First-principles data

Calculations on Co<sub>17</sub>Sc<sub>2</sub> in R-3m with r2SCAN meta-GGA yield a calculated band gap E<sub>g</sub> of 0.0 eV. Calculations on Pu<sub>2</sub>ScCs<sub>3</sub>Se<sub>6</sub> in C2/m with HSE06 hybrid DFT yield a calculated band gap E<sub>g</sub> of 2.0 eV. With HSE06 hybrid DFT, we obtain for CeTlP<sub>2</sub>S<sub>7</sub> in P2<sub>1</sub>/c a calculated band gap E<sub>g</sub> of 3.3 eV. Calculations on La<sub>3</sub>CS<sub>2</sub> in C2/c with HSE06 hybrid DFT yield a calculated band gap E<sub>g</sub> of 0.0 eV. With r2SCAN meta-GGA, we obtain for Sc<sub>6</sub>C<sub>3</sub>S in P2<sub>1</sub>/m a calculated band gap E<sub>g</sub> of 0.0 eV. With r2SCAN meta-GGA, we obtain for InAg<sub>2</sub>Ba<sub>2</sub> in C2/m a calculated band gap E<sub>g</sub> of 0.0 eV. Calculations on YKS<sub>2</sub> in R-3m with HSE06 hybrid DFT yield a calculated band gap E<sub>g</sub> of 3.3 eV. Measurements on YKS2 (R-3m) find a band gap of 4.01 eV (doped, band edge in photoluminescence excitation). With r2SCAN meta-GGA, we obtain for IrRh<sub>4</sub>Ni in C2/c a calculated band gap E<sub>g</sub> of 0.0 eV. With HSE06 hybrid DFT, we obtain for La2AgIrO6 in R-3 a calculated band gap E<sub>g</sub> of 1.3 eV. Calculations on IrLa<sub>2</sub>NaO<sub>6</sub> in P2<sub>1</sub>/c with HSE06 hybrid DFT yield a calculated band gap E<sub>g</sub> of 1.6 eV. With r2SCAN meta-GGA, we obtain for K5TlMo4O16 in P2/m a calculated band gap E<sub>g</sub> of 2.8 eV. With r2SCAN meta-GGA, we obtain for ReAcLi<sub>2</sub>N<sub>4</sub> in Pmn2<sub>1</sub> a calculated band gap E<sub>g</sub> of 2.8 eV. With HSE06 hybrid DFT, we obtain for CsV3O8 in P21/m a calculated band gap E<sub>g</sub> of 3.5 eV. With HSE06 hybrid DFT, we obtain for Cu<sub>3</sub>Sr<sub>2</sub>O<sub>4</sub>Br<sub>2</sub> in I4/mmm a calculated band gap E<sub>g</sub> of 2.4 eV. Calculations on B3AsO6 in C2 with HSE06 hybrid DFT yield a calculated band gap E<sub>g</sub> of 6.2 eV. With r2SCAN meta-GGA, we obtain for Pt<sub>3</sub>Rh<sub>4</sub>V in I4/mmm a calculated band gap E<sub>g</sub> of 0.0 eV. Calculations on VTiNiS<sub>4</sub> in Imma with r2SCAN meta-GGA yield a calculated band gap E<sub>g</sub> of 0.0 eV. With HSE06 hybrid DFT, we obtain for Fr<sub>2</sub>AsCl<sub>5</sub> in I4mm a calculated band gap E<sub>g</sub> of 4.1 eV. Calculations on KP<sub>4</sub>N<sub>7</sub> in Pnma with HSE06 hybrid DFT yield a calculated band gap E<sub>g</sub> of 5.4 eV. With r2SCAN+U+rVV10, we obtain for Fe2PoBr8 in C2/m a calculated band gap E<sub>g</sub> of 1.8 eV. Calculations on ScRb<sub>2</sub>Te<sub>3</sub>O<sub>12</sub> in R-3m with r2SCAN meta-GGA yield a calculated band gap E<sub>g</sub> of 0.0 eV. Calculations on MgCN2 in I-42d with HSE06 hybrid DFT yield a calculated band gap E<sub>g</sub> of 5.5 eV. Calculations on ZrPbBa<sub>2</sub>O<sub>6</sub> in Fm-3m with HSE06 hybrid DFT yield a calculated band gap E<sub>g</sub> of 3.8 eV. Calculations on Au<sub>2</sub>Cu<sub>2</sub>Si in Fmm2 with HSE06 hybrid DFT yield a calculated band gap E<sub>g</sub> of 0.0 eV.